Computed values

B19 RhMo (space group Pmma, no. 51) was studied in DFT-PBEsol (remark: the lattice has imaginary phonons at 295 K in one or more functionals), where its cell length a equals 4.3838 Å, its b-axis length equals 2.7219 Å and its lattice parameter c equals 4.7772 Å.
Within r²SCAN+rVV10, B1-phase GaN with Zn occupying 33.3% and Nb occupying 16.7% of cation sites (zero stress, one Ga24Zn16Nb8N48 special quasirandom structure (SQS)) (remark: not checked against measurements) is found to have a cell length a of 4.304 Å.
a superlattice of alternating rutile TiO2 and SiO2 layers in the (100) orientation (3 + 3 cation layers per period, relaxed at zero stress, P2/m, referred to the ideal rutile unit cell axes) was studied in DFT-PBEsol (remark: not checked against measurements), where its a-axis length equals 4.459 Å, its cell length b equals 4.347 Å, its lattice parameter c equals 2.805 Å, its cell volume divided by the number of formula units equals 27.18 Å³ and its largest departure of a unit-cell angle from 90° equals 0.2 deg.
Within RPBE, rhombohedral InHg (space group R-3m, no. 166) is found to have a lattice parameter a (hexagonal setting) of 3.751 Å and a c_hex of 14.447 Å.
anatase TiO2 with 2 Y for Ti and 2 Cl for O in 8 formula units (lowest arrangement found, stress-free, space group P-1, the ideal anatase cell's axes a ≤ b) was studied in DFT-PBEsol (remark: not checked against measurements; functionals give different forms of the anatase cell), where its a-axis length equals 3.849 Å, its cell length b equals 3.931 Å, its lattice parameter c equals 10.627 Å, its cell volume divided by the number of formula units equals 39.73 Å³ and its largest departure of a unit-cell angle from 90° equals 6.4 deg.
wurtzite GaN with Y on 16.7% of the cation sites (stress-free, one quasi-random Ga40Y8N48 cell) was studied in DFT-r2SCAN (remark: not checked against measurements), where its cell length a equals 3.292 Å and its lattice constant c equals 5.258 Å.
cubic InPdLi2 (space group F-43m, no. 216) was studied in DFT-PBEsol, where its cell length a equals 6.3111 Å.
Ca/Ta co-substituted wurtzite GaN with cation-site fractions of 25% Ca and 12.5% Ta (zero stress, one Ga30Ca12Ta6N48 special quasirandom structure (SQS)) was studied in DFT-r2SCAN (remark: not checked against measurements), where its cell length a equals 3.362 Å and its lattice constant c equals 5.430 Å.
sphalerite-type GaN with Sc occupying 20.8% of the cation sublattice (zero stress, one Ga38Sc10N48 special quasirandom structure (SQS)) was studied in DFT-r2SCAN, where its cell length a equals 4.577 Å.
In-doped rocksalt Ga0.75Sc0.25N with 8.33% of the cation sites substituted (zero stress, one Ga32Sc12In4N48 special quasirandom structure (SQS)) was studied in DFT-PBEsol (remark: not checked against measurements), where its cell length a equals 4.332 Å.
Within r²SCAN+rVV10, cubic zinc-blende AlN with 12.5% of the cations substituted by Be and 12.5% by Si (zero stress, one Al36Be6Si6N48 special quasirandom structure (SQS)) (remark: not checked against measurements) is found to have a cell length a of 4.295 Å.
Within DFT-PBEsol, a perovskite cell of 4 SrTiO3 units with co-substitution of 1 Sr by La and 1 O by N (most stable configuration found, fully relaxed, P1 symmetry, pseudocubic a ≤ b ≤ c) (remark: not checked against measurements) is found to have an a-axis length of 3.869 Å, a cell length b of 3.876 Å, a lattice parameter c of 3.950 Å, a cell volume divided by the number of formula units of 59.24 Å³, an average cation–anion–cation bond angle between linked octahedra of 166.3 deg and a largest departure of a unit-cell angle from 90° of 0.2 deg.
Within DFT-r2SCAN, Ga-doped wurtzite Al0.67Sc0.33N with Ga on 25% of cation sites (zero stress, one Al20Sc16Ga12N48 special quasirandom structure (SQS)) is found to have a cell length a of 3.277 Å and a lattice constant c of 5.095 Å.
padmaite (PdBiSe) was studied in DFT-r2SCAN, where its cell length a equals 6.498 Å. In experiments on it, a = 6.432 Å.
polar orthorhombic (Pca21) ZrO2 with Ce on 6.25% of the cation sites ((111) thin film under 0% biaxial strain, one quasirandom Zr30Ce2O64 supercell) was studied in r²SCAN+rVV10 (remark: not checked against measurements), where its cell length a equals 5.285 Å, its b-axis length equals 5.092 Å and its lattice constant c equals 5.114 Å.
Ni2Ga3 (space group P-3m1) was studied in RPBE, where its cell length a equals 4.1214 Å and its lattice parameter c equals 4.9561 Å. In the lab, it shows a = 4.054, c = 4.882 Å (β', trigonal or hexagonal).
perovskite CaZrO3 ((001) film at -2% biaxial strain, space group P21/m, pseudocubic axes a ≤ b) was studied in r²SCAN+rVV10 (remark: not checked against measurements), where its a-axis length equals 3.919 Å, its cell length b equals 3.919 Å, its lattice parameter c equals 4.059 Å, its cell volume divided by the number of formula units equals 62.32 Å³, its average cation–anion–cation bond angle between linked octahedra equals 144.0 deg and its largest departure of a unit-cell angle from 90° equals 2.0 deg.
Within DFT-PBEsol, an anatase TiO2 supercell of 8 formula units with 2 Ti replaced by Al and 2 Li added interstitially (stress-free P-4m2 cell, most stable atomic arrangement found, axes from the ideal anatase unit cell (a ≤ b)) (remark: not checked against measurements) is found to have an a-axis length of 3.782 Å, a cell length b of 3.782 Å, a lattice parameter c of 9.366 Å and a cell volume divided by the number of formula units of 33.50 Å³.
Within DFT (LDA), polar orthorhombic (Pca21) HfO2 with Al on 3.12% of the cation sites, Gd on 3.12% of the cation sites and compensating vacancies on 1.56% of the O sites (stress-free, one quasi-random Hf30AlGdO63 cell) (remark: not checked against measurements) is found to have a cell length a of 5.187 Å, a b-axis length of 4.989 Å and a lattice constant c of 5.018 Å.
cubic Ag (space group Fm-3m, no. 225) was studied in DFT-PBEsol, where its cell length a equals 4.055 Å. In experiments on it, a = 4.09 Å (fcc).
Within DFT (LDA), the Ruddlesden-Popper phase Sr4Ti3O10 ((001) film at -2% biaxial strain, space group Cmce, the ideal Ruddlesden-Popper cell's axes a ≤ b) (remark: not checked against measurements) is found to have an a-axis length of 3.772 Å, a cell length b of 3.772 Å, a lattice parameter c of 28.247 Å, a cell volume divided by the number of formula units of 200.95 Å³ and an average cation–anion–cation bond angle between linked octahedra of 170.0 deg.
polar orthorhombic (Pca21) ZrO2 with Sr on 6.25% of the cation sites and Mo on 6.25% of the cation sites (stress-free, one quasi-random Zr28Sr2Mo2O64 cell) was studied in r²SCAN+rVV10 (remark: not checked against measurements), where its cell length a equals 5.291 Å, its b-axis length equals 5.092 Å and its lattice constant c equals 5.116 Å.
Within r²SCAN+rVV10, Sr/Zr co-substituted wurtzite AlN with cation-site fractions of 4.17% Sr and 4.17% Zr (zero stress, one Al44Sr2Zr2N48 special quasirandom structure (SQS)) (remark: not checked against measurements) is found to have a cell length a of 3.163 Å and a lattice constant c of 5.025 Å.
Mg-doped wurtzite ZnO with Mg on 16.7% of cation sites (zero stress, one Zn40Mg8O48 special quasirandom structure (SQS)) was studied in r²SCAN+rVV10 (remark: not checked against measurements), where its cell length a equals 3.232 Å and its lattice constant c equals 5.179 Å.
sphalerite-type ZnO with Mg occupying 4.17% of the cation sublattice (zero stress, one Zn46Mg2O48 special quasirandom structure (SQS)) was studied in DFT-PBEsol (remark: not checked against measurements), where its cell length a equals 4.548 Å.
Within DFT-r2SCAN, In-doped wurtzite AlN with In on 8.33% of cation sites (zero stress, one Al44In4N48 special quasirandom structure (SQS)) (remark: not checked against measurements) is found to have a cell length a of 3.142 Å and a lattice constant c of 5.044 Å.
Within DFT-r2SCAN, zinc blende GaN with Sc on 33.3% of the cation sites (stress-free, one quasi-random Ga32Sc16N48 cell) is found to have a cell length a of 4.624 Å.
polar orthorhombic (Pca21) ZrO2 with La on 12.5% of the cation sites and compensating vacancies on 3.12% of the O sites (stress-free, one quasi-random Zr28La4O62 cell) was studied in DFT-HSE06 (remark: not checked against measurements; the polar phase is strongly distorted), where its cell length a equals 5.281 Å, its b-axis length equals 5.134 Å and its lattice constant c equals 5.191 Å.
Within DFT (LDA), perovskite-structured SrTiO3 ((001) film coherently strained to SrRuO3, space group P1, pseudocubic axes with a ≤ b) (remark: not checked against measurements; its symmetry isn't settled) is found to have an a-axis length of 3.864 Å, a cell length b of 3.864 Å, a lattice parameter c of 3.842 Å, a cell volume divided by the number of formula units of 57.37 Å³ and an average cation–anion–cation bond angle between linked octahedra of 170.8 deg.
layered hexagonal (held flat) Al0.75Sc0.25N with Ga on 8.33% of the cation sites (clamped to the wurtzite phase's (0001) plane at +3% biaxial strain, one quasi-random Al32Sc12Ga4N48 cell) was studied in DFT-PBEsol (remark: not checked against measurements), where its cell length a equals 3.326 Å and its lattice constant c equals 4.363 Å.
layered hexagonal GaN co-doped with 4.17 cat% Mg and 4.17 cat% Hf, held flat (zero stress, one Ga44Mg2Hf2N48 special quasirandom structure (SQS)) was studied in r²SCAN+rVV10 (remark: not checked against measurements), where its cell length a equals 3.330 Å and its lattice constant c equals 4.678 Å.
Y-doped wurtzite GaN with Y on 33.3% of cation sites (zero stress, one Ga32Y16N48 special quasirandom structure (SQS)) was studied in r²SCAN+rVV10 (remark: not checked against measurements), where its cell length a equals 3.398 Å and its lattice constant c equals 5.298 Å.